DFT results

vdW-DF3-opt2 gives C14 HfAl2 (space group P63/mmc) a volume of 17.1 Å³/atom.

When PtSb2 (Pa-3) is measured, the volume is 22.28 Å³/atom (diffraction). HSE06 predicts that geversite (PtSb₂) has a volume of 22.5 Å³/atom.

r²SCAN-L predicts that Heusler Pd2ZrAl (space group Fm-3m) has a volume of 16.7 Å³/atom.

As measured, TiSe2 (P-3m1) has a volume of 21.80 Å³/atom (diffraction). vdW-DF-cx predicts that 1T-TiSe₂ has a volume of 20.9 Å³/atom.

HSE06+D3 gives spinel Cr₂HgS₄ (remark: D3 may have made this false) a volume of 18.8 Å³/atom.

BEEF-vdW predicts that Ag₂Lu (space group I4/mmm, tetragonal) has a volume of 21.3 Å³/atom.

In experiments on ZrZn2 (Fd-3m), the volume is 16.86 Å³/atom (diffraction). HSE06 gives C15 ZrZn2 (space group Fd-3m) a volume of 16.9 Å³/atom.

Experimentally, ZnSe (F-43m) has a volume of 22.55 Å³/atom (diffraction). r²SCAN+D4 predicts that zinc-blende ZnSe (space group F-43m) has a volume of 22.5 Å³/atom.

Experiment gives Tl6SeI4 (P4/mnc) a volume of 37.04 Å³/atom (diffraction). revPBE+D3 predicts that Tl₆SeI₄ (space group P4/mnc, tetragonal) has a volume of 37.2 Å³/atom.

In the lab, PtS2 (P-3m1) shows a volume of 18.26 Å³/atom (diffraction). HSE06 predicts that 1T-PtS₂ (remark: it relaxed far from the starting structure) has a volume of 23.2 Å³/atom.

Measurements on CrB (Cmcm) find a volume of 8.55 Å³/atom (diffraction). MACE-MPA-0 (a learned potential that was trained on PBE), at its own relaxed structure and not DFT's gives CrB (space group Cmcm) a volume of 8.2 Å³/atom.

Experimentally, LaPd3 (Pm-3m) has a volume of 18.98 Å³/atom (diffraction). r²SCANh gives L12 LaPd3 (space group Pm-3m) a volume of 18.5 Å³/atom.

When Nb2SnO6 (C2/c) is measured, the volume is 12.87 Å³/atom (diffraction). PBE gives foordite (Nb₂SnO₆) a volume of 13.4 Å³/atom.

Measurements on LuPd3 (Pm-3m) find a volume of 16.43 Å³/atom (diffraction). rev-vdW-DF2 predicts that LuPd3 (space group Pm-3m) has a volume of 16.7 Å³/atom.

Experimentally, ZrLa2S5 (Pnma) has a volume of 21.71 Å³/atom (100 K, diffraction). rev-vdW-DF2 gives ZrLa₂S₅ (space group Pnma, orthorhombic) a volume of 21.6 Å³/atom.

In the lab, WCaSr2O6 (P21/c) shows a volume of 13.84 Å³/atom (293 K, diffraction). rev-vdW-DF2 gives double perovskite WCaSr₂O₆ (space group P2₁/c, monoclinic) a volume of 13.9 Å³/atom.